Calculated properties

InO₄ScZn [#160], under biaxial strain of +1% in the (0001) plane by PBEsol (remark: without LO-TO splitting) => highest-frequency Γ mode without LO–TO splitting 602 cm^-1
Al₄As₃Sb [#160] by LDA (remark: without LO-TO splitting) => highest-frequency Γ mode without LO–TO splitting 383 cm^-1
SiGeO4 [Cmmm] by MACE-MPA-0 (machine-learned potential) (remark: without LO-TO splitting) => highest-frequency Γ mode without LO–TO splitting 859 cm^-1
Cl₃Na₂P₃Ta₂ [#38] by PBE => average DOS within approximately ±0.2 eV of the Fermi level 0.390 states/eV per atom
CuPt-ordered AsGa₂P by GW (G0W0@PBEsol) => computed E_gap 1.79 eV [expt.: AsGa2P (alloy, F-43m): band gap = 2.0 eV (300 K)]
W4N3 [I4/mmm], on the lattice of Nb4N3 by PW91 => computed E_gap 0.00 eV
Ge₂O₈SiSn [#65], -1.5% uniaxial strain parallel to [100] by HSE06@PBE => computed E_gap 3.76 eV
BiFeO₃ [#161], under biaxial strain of +1% in the (0001) plane by PBE (remark: not the ground state) => average DOS within approximately ±0.2 eV of the Fermi level 0.549 states/eV per atom, DOS spin polarization near E_F -52.37 %, largest atomic spin magnetic moment 3.503 μB [expt.: unstrained BiFeO3 (R3c): ordered moment = 3.75 μB (for Fe)]
N₂NbTi [#187] by PBEsol => formation energy per atom -1.61 eV/atom
HfNbSe₈Sn₂ [#8] by PBE+D3(BJ) => D_calc 6.442 g/cm³, mean nearest-neighbor separation 2.649 Å, a-axis lattice constant 24.57 Å, b lattice parameter 3.696 Å, cell length c 6.724 Å, interaxial angle β in the conventional cell 105.6 degrees
Al₂GaN₄Sc [#156] by GW (G0W0@PBE) => computed E_gap 4.36 eV
B₂Te₅ [#87] by PBEsol (remark: doubtful) => static relative permittivity 24.8
AsO₃Sn [#225] by SevenNet-l3i5 (machine-learned potential) => wavenumber of the lowest-lying optical phonon at the Brillouin zone centre (negative if imaginary) -228.7 cm^-1
PbFCl-type BaFI, +1.6% uniaxial strain parallel to [100] by mBJ => electron effective mass 0.53 m₀
NNb [#186] by PBEsol (remark: doubtful: it includes the strain energy of another functional's geometry) => total energy with respect to the P63/mmc structure 265.2 meV per atom
ClNSr₂ [#166] by PBE => a-axis lattice constant 3.915 Å, cell length c 21.33 Å, D_calc 3.954 g/cm³, mean nearest-neighbor separation 2.764 Å, min. N–1NN distance 2.633 Å, longest N bond length in the first coordination shell 2.633 Å [expt.: a = 3.889, c = 20.898 Å (diffraction)]
In₂LaO₆Sc [#164] by WC (remark: doubtful) => hole eff. mass (directional harmonic avg.) 2.774 m₀
S₃Sb₂ [#166], under biaxial strain of +1.2% in the (0001) plane by PET-OMat-S+D3(BJ) (machine-learned potential) => wavenumber of the lowest-lying optical phonon at the Brillouin zone centre (negative if imaginary) 52.04 cm^-1
CHfMoN [#156] by PBEsol => average DOS within approximately ±0.2 eV of the Fermi level 0.362 states/eV per atom, mean Fermi velocity ⟨v_F⟩ 3.546 10⁵ m/s
C₂SiW [#186], at a pressure of 5 GPa by PBEsol => average DOS within approximately ±0.2 eV of the Fermi level 0.456 states/eV per atom
CaF2-type CoSi₂ by PBEsol => average DOS within approximately ±0.2 eV of the Fermi level 0.343 states/eV per atom, mean Fermi velocity ⟨v_F⟩ 7.521 10⁵ m/s
AlGaN₂ [#156], under biaxial strain of -0.8% in the (112̄0) plane by PBEsol => computed direct gap E_g,dir 2.694 eV
GeTi2O6 [C2] by SevenNet-0 (machine-learned potential) => B_0 17 GPa
CIn₂O [#160] by HSE06 => computed E_gap 0.00 eV
Co₂Ni₃Si₁₀ [#139], at a pressure of 6 GPa by PBEsol => atomic volume 12.3 Å3/atom
RuRhCo2 [Cmmm], +0.8% biaxial strain in the (001) plane by PBE => total magnetic moment per atom 0.51 μB per atom
CrN₂Ti [#164], under biaxial strain of -0.5% in the (0001) plane by PBEsol => average DOS within approximately ±0.4 eV of the Fermi level 0.625 states/eV per atom, DOS spin polarization near E_F 33.89 %, largest atomic spin magnetic moment 2.237 μB, energy relative to the unstrained structure 0.879 meV per atom, mean biaxial stress (tension positive) -2.612 GPa
BP [#187] by HSE06@PBE => computed E_gap 1.05 eV [expt.: BP (F-43m): band gap = 2.1 eV]
rhombohedral NaNbO₃ [#161] by PBEsol => D_calc 4.566 g/cm³, mean nearest-neighbor separation 1.998 Å, a-axis lattice constant 5.489 Å, cell length c 13.70 Å, mean bond length between the Na site and its 6 nearest neighbours 2.479 Å [expt.: a = 5.481, c = 13.685 Å (12 K, neutron powder diffraction); NaNbO3 (orthorhombic, Pbcm): density = 4.55 g/cm³]
rutile HfO₂ [#136] by PBEsol => electron effective mass 0.73 m₀
Ag [Fm-3m] by EAM (force field) => atomic volume 17.1 Å3/atom [expt.: volume = 17.06 Å³/atom (diffraction)]
Mo₂S₃Se [#25], under biaxial strain of +3.6% in the (010) plane by LDA => computed E_gap 0.16 eV [expt.: Mo2S3Se (alloy, P63/mmc): optical gap = 1.79 eV (1 layer, photoluminescence)]